Simulation summary

| formula | symmetry | case | method | remark | result | experimental value |
|---|---|---|---|---|---|---|
| HfTi6N7 | I4/mmm | +2% biaxial strain in the (001) plane | GGA-PBEsol | - | mean atomic volume 10 Å^3/atom | - |
| orthorhombic Cr₂WSi₆ | C222, #21 | - | GGA-PBEsol | - | distance from W to its farthest first-shell neighbor 2.579 Å | - |
| orthorhombic TaBiTe₄ | Pmn2₁, #31 | - | PBE+D3(BJ) | - | enthalpy of formation -0.2 eV atom⁻¹ | - |
| Si3C2Sn | I-4m2 | - | GGA-PBE | - | computed electronic band gap 0.0 eV | - |
| rock-salt tantalum carbide | - | (001)-plane biaxial strain: -3% | LDA | - | mean atomic volume 10 Å^3/atom | unstrained TaC (Fm-3m): volume = 11.04 Å³/atom (diffraction) |
| orthorhombic Ag₂FBr | Amm2, #38 | pressure: 8 GPa | GGA-PBEsol | - | mean atomic volume 16 Å^3/atom | - |
| merenskyite (palladium ditelluride) | - | - | PBE+D3(BJ) | - | C13 53.52 GPa; C33 89.86 GPa; C44 38.02 GPa; direction-averaged Drude plasma frequency 5.980 eV; free-carrier plasma energy in the ab plane 6.143 eV; free-carrier plasma energy in the c direction 5.640 eV | plasma energy = 4.5 eV (roughly, in the basal plane, at a low temperature, from the optical conductivity's spectral weight, on a single crystal) |
| rhombohedral ordered Y₃Sc₀.₅In₀.₅N₄ | R-3m, #166 | - | GGA-PBEsol | - | computed electronic band gap 0.4 eV | - |
| Lu2Si2O7 | C2/m | - | GGA-PBE | - | effective mass of electrons 0.46 m₀ | - |
| rhombohedral silver indium sulfide | R-3m, #166 | - | GGA-PBEsol | doubtful | electronic DOS in a window of about ±0.2 eV centered on the Fermi energy 0.148 states/eV per atom; average Fermi velocity 3.601 10⁵ m/s | - |
| tetragonal VCdO₂Se | P4/mmm, #123 | - | PET-OMat-S (machine-learned potential) | - | bulk elastic modulus 99 GPa | - |
| orthorhombic NiFe₃B₂ | Cmcm, #63 | - | r²SCAN | - | mean atomic volume 9 Å^3/atom | - |
| TiAlO3 | R3c | - | GGA-PBEsol | - | enthalpy of formation -2.9 eV atom⁻¹ | - |
| cubic ordered Mg₀.₇₅Zn₀.₂₅O | Pm-3m, #221 | pressure: 20 GPa | GW (G0W0 from PBE) | - | computed minimum vertical band gap 6.646 eV | - |
| rhombohedral ZrLi₂SeO₆ | R-3, #148 | cell parameters taken from Li₂ZrTeO₆ | GGA-PBEsol | - | computed minimum vertical band gap 2.028 eV | - |
| Fe5Pt3Ni2 | P4/mmm | +1.5% uniaxial strain along [100], other dimensions held | GGA-PBEsol | - | magnetic moment per atom 1.6 Bohr magnetons per atom | - |
| triclinic InAl₂Sc₃N₆ | P-1, #2 | 43% unlike-species pairs, P-1 ordering | PET-OMAD-S (machine-learned potential) | - | mean atomic volume 10 Å^3/atom | - |
| tetragonal ordered Hf₀.₅Ti₀.₅O₂ | I4₁md, #109 | - | HSE | - | computed electronic band gap 4.0 eV | Hf0.5Ti0.5O2 (orthorhombic, Pbcn): optical gap = 3.42 eV (film, annealed, indirect allowed transition, XPS Hf:Ti 0.38:0.62, optical absorption) |
| monoclinic TiSi₂O₆ | C2, #5 | -3.6% [010] uniaxial strain | PBE0 | - | computed electronic band gap 6.7 eV | - |
| rhombohedral Zn₂AuCuGe₂ | R3m, #160 | - | GGA-PBEsol | - | enthalpy of formation 0.0 eV atom⁻¹ | - |
| Sb₂SeTe₂ | - | 2D form, uniaxial strain εxx = +2%, x ∥ shortest lattice vector | GGA-PBE | - | computed electronic band gap 0.5 eV | - |
| trigonal ordered Sn₀.₂₅Si₁.₇₅GeC | P3m1, #156 | (0001)-plane biaxial strain: +1.6%, cell clamped out of plane | PET-OMat-S (machine-learned potential) | - | elastic strain energy 5.283 meV per atom; avg. in-plane stress (+ = tension) 3.167 GPa | - |
| Sr2AlSbO6 | Fm-3m | - | r²SCAN | - | theoretical density 5.935 g/cc; mean NN distance 2.087 Å; length of lattice vector a 7.775 Å; mean bond length between the Al site and its 6 nearest neighbours 1.915 Å | - |
| orthorhombic ordered Ta₀.₅Nb₀.₅Sb | Imm2, #44 | - | GGA-PBE | - | enthalpy of formation 0.0 eV atom⁻¹ | - |
| cubic ordered Ga₀.₂₅Al₀.₇₅N | P-43m, #215 | - | GGA-PBE | - | bulk elastic modulus 188 GPa | - |
| tetragonal calcium ruthenium trioxide | I4/mcm, #140 | - | GGA-PBEsol | - | theoretical density 5.563 g/cc; mean NN distance 2.028 Å; length of lattice vector a 5.466 Å; lattice constant c 7.558 Å; mean bond length between the Ca site and its 12 nearest neighbours 2.731 Å | - |
| yavapaiite-type MoBaP₂O₈ | - | (001)-plane biaxial strain: +1.6%, cell clamped out of plane | GGA-PBE | - | magnetic moment per atom 0.2 Bohr magnetons per atom | - |
| Ag2MgHgAs2S6 | P1 | +0.75% uniaxial strain along [100] | r²SCAN | - | computed minimum vertical band gap 1.841 eV | - |
| cubic PbCs₂GeI₆ | Fm-3m, #225 | (001)-plane biaxial strain: +1% | HSE06@PBE | - | computed minimum vertical band gap 1.213 eV | - |
| Sn3PtS8 | R-3m | - | GGA-PBE | doubtful | ε(0) 13 | - |
| cubic ordered Si₀.₁₂₅Ge₀.₈₇₅ | P-43m, #215 | - | GGA-PBEsol | without LO-TO splitting | highest-frequency Γ mode without LO–TO splitting 381 cm-1 | - |
| Co4GeSi3 | R3 | +1.5% uniaxial strain along [0001] | r²SCAN | - | computed electronic band gap 0.0 eV | - |